Calculated properties

At the DFT (PBE) level, cubic perovskite LAO (+0.8% [111] uniaxial strain) shows a strain energy per atom of 0.753 meV/atom and a tension-positive uniaxial stress of 2.770 GPa.
According to LAK, CuPdNiGa (space group F-43m) has an electronic DOS in a window of about ±0.2 eV centered on the Fermi energy of 0.523 states/eV per atom and a mean Fermi velocity ⟨v<sub>F</sub>⟩ of 5.705 10⁵ m/s.
According to rev-vdW-DF2, ScGe<sub>2</sub>SbTe<sub>5</sub> (space group P3m1) (-3% isotropic strain within the (0001) plane) has a calculated lowest direct bandgap of 0.410 eV.
According to PET-OMAD-S (machine-learned potential), Ga<sub>4</sub>Al<sub>2</sub>P<sub>5</sub>As (space group Pmm2) (-1% [010] uniaxial strain) has a strain energy per atom of 0.744 meV/atom and a tension-positive uniaxial stress of -1.159 GPa.
According to PBEsol+D3(BJ), Ga<sub>2</sub>AlPAs<sub>2</sub> (space group I-4m2) (-3.6% isotropic strain within the (100) plane) has an electron band mass of 0.34 m_0.
At the DFT-LDA level, SnPI (space group Cm) (shear strain of +3.38% between the [010] and [001] directions) shows a hole conductivity effective mass (directional harmonic mean) of 0.615 m_0.
At the DFT (PBEsol) level, InGaTe2 (space group I222) (+1% biaxial strain in the (010) plane) shows a calculated E<sub>gap</sub> of 0.0 eV.
At the r2SCAN+SOC level, Ba<sub>2</sub>CaNb<sub>3</sub>O<sub>9</sub> (space group Cmmm) (+2% [100] uniaxial strain) shows an electronic DOS in a window of about ±0.4 eV centered on the Fermi energy of 0.241 states/eV per atom.
According to HSE06@PBE, ordered ZnS<sub>0.875</sub>Se<sub>0.125</sub> (space group Pm) (+3% strain along the [010] axis, no transverse cell relaxation) has a calculated lowest direct bandgap of 2.796 eV.
At the PET-OMAD-S (machine-learned potential) level, Hf6CN5 (space group C2/m) shows an incompressibility of 262 GPa.
At the AM05 level, Cr<sub>2</sub>HfCN<sub>2</sub> (space group I4/mmm) (remark: not the ground state; doubtful: it includes the strain energy of another functional's geometry) shows an E<sub>form</sub> of -0.7 eV atom⁻¹.
At the DFT (PBEsol) level, AgAlS2 (space group P3m1) (+2% uniaxial strain along [1-100]) shows a volume of 18 A^3/atom. As measured, unstrained AgAlS2 (P3m1) has a volume of 18.14 Å³/atom (diffraction).